First-principles data

tetragonal Na₄OBr₂ (space group I4/mmm, No. 139), (001)-oriented surface, 7.3 Å film by LDA => computed smallest direct gap 2.202 eV
rhombohedral IGZO (space group R3m, No. 160), (112̄0)-oriented surface, 8.2 Å film by PBEsol => computed smallest direct gap 1.626 eV [experiment: bulk InGaZnO4 (R-3m): band gap 3.27 eV (powder, optical gap)]
orthorhombic PbSbO₂Cl (space group Cmcm, No. 63), (100)-oriented surface, 11.4 Å film by PBEsol => computed smallest direct gap 1.723 eV
monoclinic In₃Al₂GaN₆ (space group Cm, No. 8), (010)-oriented surface, 10.0 Å film by PBE0@PBE => computed smallest direct gap 2.525 eV
TiGeO4 (space group Pmn21), (100) surface, 8.7 Å film by HSEsol => computed smallest direct gap 3.847 eV
monoclinic Ga₃AlP₂As₂ (space group Cm, No. 8) by HSE06@PBE => computed smallest direct gap 1.816 eV
Bi2Te3 (space group R-3m), sheet, 2 layers by r2SCAN+D3(BJ) => computed smallest direct gap 0.766 eV [experiment: bulk Bi2Te3 (R-3m): smallest direct gap 0.18 eV]
trigonal Cd₂HgSeTe₂ (space group P3m1, No. 156), (112̄0)-oriented surface, 6.7 Å film by HSEsol => computed smallest direct gap 1.942 eV
SnSi3 (space group P3m1), (11-20) surface, 8.1 Å film, hydrogen-capped by PBE => computed smallest direct gap 1.887 eV
monoclinic TeSeO₆ (space group C2, No. 5) by HSE06@PBE => computed smallest direct gap 4.130 eV
monoclinic germanium phosphide (space group C2/m, No. 12) by r2SCAN+D3(BJ) => computed smallest direct gap 0.528 eV [experiment: band gap 0.9 eV]
MgScAlO4 (space group R3m), (11-20) surface, 8.2 Å film by PBE => computed smallest direct gap 3.597 eV
barium hydride chloride, (100) thin film, about 9 Å thick, with Sr for the outermost Ba by PBE+D3 => computed smallest direct gap 4.044 eV
hexagonal Ga₃PAs₂ (space group P6₃mc, No. 186), (101̄0)-oriented surface, 10.2 Å film by PBE => computed smallest direct gap 1.032 eV
LiGaS2 (space group P-3m1), (10-10) surface, 9.2 Å film by HSE06@PBE => computed smallest direct gap 2.583 eV [experiment: bulk LiGaS2 (orthorhombic Pna21): band gap 4.15 eV (single crystal, optical absorption)]
rhombohedral Al₂CTe (space group R3m, No. 160), (112̄0)-oriented surface, 7.3 Å film by HSE06 => computed smallest direct gap 1.576 eV
orthorhombic ordered MoSe₀.₅Te₁.₅ (space group Pmn2₁, No. 31) by HSE06 => computed smallest direct gap 1.298 eV
InS (space group C2/m) by HSE06@PBE => computed smallest direct gap 2.066 eV [experiment: InS (orthorhombic, Pnnm): smallest direct gap 2.58 eV (single crystal, 10 K, optical absorption)]
tetragonal indium monotelluride (space group I4/mcm, No. 140), (101)-oriented surface, 8.1 Å film by PBE => computed smallest direct gap 0.540 eV [experiment: bulk InTe (I4/mcm): band gap 0.22 eV (polycrystal, optical absorption)]
monoclinic BiSb₃S₂Te₄ (space group Cm, No. 8) by HSE03 => computed smallest direct gap 0.272 eV
aluminum nitride, (101̄0)-oriented surface, 8.1 Å film by r2SCAN => computed smallest direct gap 3.116 eV [experiment: bulk AlN (P63mc): band gap 5.9 eV]
orthorhombic tantalum pentoxide (space group Pmmn, No. 59), (010)-oriented surface, 19.5 Å film by PBE => computed smallest direct gap 2.049 eV [experiment: bulk Ta2O5 (Amm2): band gap 4.0 eV (powder, diffuse reflectance)]
MgZnO2 (space group P4/mmm), (110) surface, 6.4 Å film by PBE => computed smallest direct gap 2.428 eV [experiment: MgZnO2 (alloy, P63mc): band gap 4.5 eV (film)]
cadmium telluride by HSE06@PBE => computed smallest direct gap 1.481 eV [experiment: band gap 1.5 eV (zinc blende)]